Computed values

When kyawthuite (BiSbO4) (C2/c) is calculated with BLYP, the top Γ-point phonon frequency ν_max with the long-range dipole-dipole (LO-TO) correction is 678 cm^-1.
When TlTiO(PO4) (Pna21) is calculated with r²SCANh, the ε_s is 23.2.
We ran G0W0 from r²SCAN, plus r²SCAN's shift by spin-orbit coupling on CdCl2 (R-3m) (on the r2SCAN+rVV10 structure) and found that its calculated direct band gap is 6.11 eV. Experimentally, it has a band gap of 6.4 eV (single crystal, near-normal-incidence reflectance).
We ran HSE06 with spin-orbit coupling on LaCuOTe (P4/nmm) (on the r2SCAN structure) and found that its calculated VBM–CBM gap is 1.98 eV. Measurements on LaCuOTe (P4/nmm) find a band gap of 2.4 eV (powder, optical measurement).